{"formula": "InAl3P4", "sg": "P-43m, cubic", "xc": "HSE", "calculated band gap [eV]": 2.5}
{"formula": "lanthanum lutetium oxide", "sg": "P3m1, trigonal", "case": "(11-20) surface, slab thickness = 5.6 Å", "xc": "GGA-PBE", "calculated band gap [eV]": 2.6, "measured": "LaLuO3 (Pnma): optical gap = 5.6 eV (at an unstated temperature, on a single crystal)"}
{"formula": "Ga2TeSe", "sg": "R3m, rhombohedral", "xc": "PBE+rVV10L", "calculated band gap [eV]": 0.3, "measured": "GaTe0.5Se0.5 (alloy, monoclinic, C2/m): band gap = 1.8 eV (nanostructure, photoluminescence)"}
{"formula": "SiGe", "sg": "P3m1, trigonal", "case": "(11-20) surface, H-passivated thin film, t = 7.8 Å", "xc": "GLLB-SC", "calculated band gap [eV]": 1.9, "measured": "Si0.5Ge0.5 (alloy, amorphous): optical gap = 1.45 eV (film, hydrogenated a-Si,Ge:H, about 50 at.% Ge, glow discharge, Tauc plot)"}
{"formula": "Ga3As2Sb", "sg": "Imm2, orthorhombic", "case": "(010) surface, slab thickness = 18.5 Å", "xc": "revPBE", "calculated band gap [eV]": 0.4}
{"formula": "HInO2", "sg": "Pmn21, orthorhombic", "case": "(100) surface, slab thickness = 8.3 Å", "xc": "r²SCAN", "calculated band gap [eV]": 2.0, "measured": "HInO2 (Pmn21): optical gap = 3.7 eV (at an unstated temperature, by diffuse reflectance, on a powder)"}
{"formula": "FeMn", "sg": "P4/mmm, tetragonal", "case": "(101) surface, slab thickness = 11.9 Å", "xc": "DFT-LDA", "remark": "doubtful", "calculated band gap [eV]": 0.0}
{"formula": "ScTh", "sg": "P4/mmm, tetragonal", "xc": "DFT-LDA", "calculated band gap [eV]": 0.0}
{"formula": "AlInO3", "sg": "R32, rhombohedral", "xc": "HSE06@PBE", "calculated band gap [eV]": 4.2}
{"formula": "cubic cadmium sulfide", "sg": "F-43m, cubic", "case": "(110) surface, slab thickness = 6.2 Å", "xc": "HSE", "calculated band gap [eV]": 2.8, "measured": "bulk CdS (sphalerite, F-43m): band gap = 2.42 eV (298 K)"}
{"formula": "HfSiO4", "sg": "I41/amd", "case": "(110) surface, 4.7 Å film", "xc": "GGA-PBE", "calculated band gap [eV]": 3.9, "measured": "bulk HfSiO4 (amorphous): band gap = 6.0 eV"}
{"formula": "β-AlGaO3", "sg": "C2/m, monoclinic", "case": "(100) surface, slab thickness = 11.8 Å", "xc": "PBE0@PBE", "calculated band gap [eV]": 5.5, "measured": "AlGaO3 (alloy, R-3c): band gap = 6.45 eV (film, XPS energy-loss onset)"}